Al<sub>5</sub>P<sub>2</sub>Sb<sub>3</sub> [No. 119], phosphorus-site oxygen (O<sub>P</sub>), 1 out of 10
functional: r²SCAN
lattice constant a: 4.158 Å
lattice constant c: 29.18 Å
mean distance from the doped site to its 4 nearest neighbours: 2.299 Å
change in volume per atom: -1.397 %

Ba<sub>2</sub>YZrO<sub>6</sub> [No. 12], oxygen-site chlorine (Cl<sub>O</sub>) (5-fold site), 1 out of 18
functional: r²SCAN
lattice constant a: 10.74 Å
lattice constant b: 6.023 Å
lattice constant c: 6.115 Å
mean distance from the doped site to its 2 nearest neighbours: 2.571 Å
change in volume per atom: 2.978 %

RbCl<sub>2</sub> [No. 139]
functional: GGA-PBEsol
lattice constant a: 4.484 Å
lattice constant c: 20.34 Å

AuGaS<sub>2</sub> [No. 9], gallium-site aluminum (Al<sub>Ga</sub>), 1 out of 8
functional: HSE
lattice constant a: 8.618 Å
lattice constant b: 8.734 Å
lattice constant c: 6.357 Å
mean distance from the doped site to its 4 nearest neighbours: 2.286 Å
change in volume per atom: -0.145 %

La<sub>2</sub>Pd<sub>4</sub>Al<sub>3</sub>Si [No. 115], palladium-site platinum (Pt<sub>Pd</sub>) (site 2 of 3), 1 out of 16
functional: r²SCAN
lattice constant a: 4.385 Å
lattice constant c: 10.06 Å
mean distance from the doped site to its 4 nearest neighbours: 2.504 Å
change in volume per atom: -0.077 %

Fe<sub>2</sub>Co [No. 164]
functional: GGA-PBEsol
lattice constant a: 3.958 Å
lattice constant c: 2.437 Å
density: 8.570 g/cm³
mean distance to the nearest neighbour: 2.422 Å
mean distance from Co to its 8 nearest neighbours: 2.426 Å

Ga<sub>4</sub>P<sub>3</sub>As [No. 17]
functional: r²SCAN
lattice constant a: 5.506 Å
lattice constant b: 11.01 Å
lattice constant c: 5.501 Å

Cu<sub>2</sub>InGaTe<sub>4</sub> [No. 121], indium-site aluminum (Al<sub>In</sub>), 1 out of 4
functional: r²SCAN
lattice constant a: 6.112 Å
lattice constant c: 12.18 Å
mean distance from the doped site to its 4 nearest neighbours: 2.673 Å
change in volume per atom: -1.205 %

orthorhombic calcium metagermanate perovskite
functional: HSE
lattice constant a: 5.282 Å
lattice constant b: 7.441 Å
lattice constant c: 5.255 Å
observed: a = 5.27 Å (single crystal, 295 K, single-crystal XRD, on the paper's own axes)

BaZn<sub>2</sub>InSn, (100) film, thickness ≈ 9 Å, indices referred to the ordered cell
functional: GGA-PBEsol
lattice constant a: 4.650 Å
lattice constant b: 11.32 Å
mean distance to the nearest neighbour: 2.862 Å
height between the outermost atoms: 7.248 Å

Ti<sub>4</sub>O<sub>5</sub> [No. 87], titanium-site cadmium (Cd<sub>Ti</sub>), 1 out of 16
functional: r²SCAN
remark: doubtful: the cells may differ in a second way, such as a distortion that only some of them made, so their differences needn't come from the stated change
lattice constant a: 6.690 Å
lattice constant c: 4.133 Å
change in volume per atom: 2.604 %

NbMoSeTe<sub>3</sub> [No. 156]
functional: r2SCAN+rVV10
lattice constant a: 3.561 Å
lattice constant c: 13.85 Å